Crystal, Space group, System, observed, Method, Remark, Result
TlFe3Te3, P63/m, +0.8% [0001] uniaxial strain, -, PBE, -, density of states within about 0.4 eV of the Fermi energy 0.647 states/eV per atom; spin polarization P close to the Fermi level 37.07 %; maximum site-projected spin moment 2.173 μ_B; strain-induced change in total energy 0.226 meV per atom; uniaxial stress (tension positive) 0.518 GPa
wurtzite GaSb, P63mc, -2.4% uniaxial strain along [11-20], -, PBEsol, -, minimum optical phonon frequency ω_min at the Γ point (imaginary modes negative) 34.90 cm-1
Rh, Fm-3m, -, bulk modulus 270.5 GPa (fcc), PBEsol, -, bulk modulus K 286 GPa
ordered ZrS1.8Se0.2, P3m1, -, -, PBE, doubtful: the gap is so narrow that the bands may be inverted, direction-averaged hole mass m_h (harmonic mean) 0.300 m_0
ordered Hg0.25Zn0.75S, P3m1, (0001) plane strained biaxially by +1.5%, -, HSE06@PBE, -, calculated band-gap energy 1.7 eV
PtRuGeSi, Pmn21, -, -, SevenNet-0 (machine-learned potential), -, enthalpy of formation -0.6 eV atom⁻¹
MgSnN2, P3m1, -, -, SevenNet-l3i5 (machine-learned potential), -, C44 46.12 GPa; polycrystalline Poisson's ratio ν (Hill average) 0.290; isotropic aggregate V_P 5.978 km/s; aggregate shear-wave velocity V_S 3.253 km/s; Debye temperature from elastic wave velocities 443.0 K
InSc2YN4, I-4m2, "biaxially strained by +1.5% in the (001) plane, cell otherwise fixed", -, PBEsol, doubtful, ε_s 141
W3GeSi5, Cm, (001) plane strained biaxially by +1.2%, -, PBEsol, -, unit cell dimension a 8.613 Å; lattice constant b 3.259 Å; lattice parameter c 9.637 Å; density ρ 10.16 g/cm³; mean nearest-neighbor separation 2.612 Å; shortest Si–neighbor distance in the first coordination shell 2.600 Å
WO3, Pm-3m, "biaxially strained by +1% in the (001) plane, cell otherwise fixed", -, PET-OMAD-S (machine-learned potential), without LO-TO splitting, highest Γ-point phonon frequency 573 cm-1
Pb2GeS3, P-3m1, (0001) plane strained biaxially by -2.4%, -, PBEsol, -, strain perpendicular to the (0001) plane 2.356 %
HfSeTe, C2/m, -1.5% [010] uniaxial strain, -, PBE+D3(BJ), -, N(E_F) 0.163 states/eV per atom; strain-induced change in total energy 1.540 meV per atom; uniaxial stress (tension positive) -1.175 GPa
Sr2ZrNbO6, P4/mmm, at 4 GPa, -, revPBE, -, calculated band-gap energy 0.0 eV
Pb2ZrTiO6, I4mm, -2.4% biaxial strain in the (001) plane, -, r2SCAN, -, V/N 14 Å³/atom
ordered Ge1.5Si1.5N4, Cc, (010) plane strained biaxially by +1%, -, PBE, -, V/N 12 Å³/atom
CdHg3Se2Te2, Pm, -1.2% biaxial strain in the (001) plane, -, MACE-MPA-0 (machine-learned potential), -, "strain-induced change in total energy 2.159 meV per atom; average in-plane normal stress (+ tensile, − compressive) -0.858 GPa"
In3PAs2, I-4m2, -, -, MACE-MPA-0 (machine-learned potential), -, minimum optical phonon frequency ω_min at the Γ point (imaginary modes negative) 56.17 cm-1
SnGe2Si3N8, Pm, at 15 GPa, -, r2SCAN, -, ε_s 11
ZrBe12, I4/mmm, -, -, PET-OMat-S (machine-learned potential), -, enthalpy of formation -0.2 eV atom⁻¹
Mo4As3P, C2, -1% biaxial strain in the (100) plane, -, LDA, -, "density of states within about 0.2 eV of the Fermi energy 0.639 states/eV per atom; strain-induced change in total energy 4.659 meV per atom; average in-plane normal stress (+ tensile, − compressive) -4.822 GPa"
ordered Ba0.5Sr0.5HfO3, Imm2, at p = 10 GPa, -, PBEsol, without LO-TO splitting, highest Γ-point phonon frequency 859 cm-1
AlB3N4, Imm2, at p = 3 GPa, -, rev-vdW-DF2, -, V/N 10 Å³/atom
Co3Ti3Ge2Si, P-62m, -, -, PBEsol, "doubtful: the average over energy may be far from the value at the Fermi level itself, and can even change the other way", density of states within about 0.2 eV of the Fermi energy 0.853 states/eV per atom
C15 Zn2Mg, Fd-3m, relaxed from the R32 structure, -, PET-OMAD-S (machine-learned potential), -, energy per atom referenced to the P63/mmc structure 10.24 meV per atom
Sr2CuSbO6, Fm-3m, "+2% uniaxial strain along [001], other dimensions held", -, PBEsol, -, mean nearest-neighbor separation 2.124 Å; shortest Cu–neighbor distance in the first coordination shell 1.945 Å; longest Cu bond length in the first coordination shell 2.036 Å
W2MoCo, Fm-3m, +0.8% uniaxial strain along [111], -, PBEsol, -, magnetization M 0.4 μB/atom
Ni2La2BaO7, I4/mmm, -, -, PBE+U, -, V/N 13 Å³/atom
Nb2O5, Pmmn, -, Nb2O5 (C2/c): volume 11.91 Å³/atom (diffraction), MACE-MPA-0 (machine-learned potential), -, V/N 15 Å³/atom
CsO, Immm, at 2 GPa, -, HSE06@PBE, -, calculated band-gap energy 3.4 eV
CuNiV, Imm2, -, -, LDA, -, N(E_F) 0.670 states/eV per atom; mean magnitude of the group velocity on the Fermi surface 3.640 10⁵ m/s
TiMoTe4, P4/mmm, (001) plane strained biaxially by +1.5%, -, SevenNet-0 (machine-learned potential), -, V/N 26 Å³/atom
HfZrS4, -, "sheet, +6% biaxial strain in its plane", -, MS2, -, electron affinity χ 4.9 eV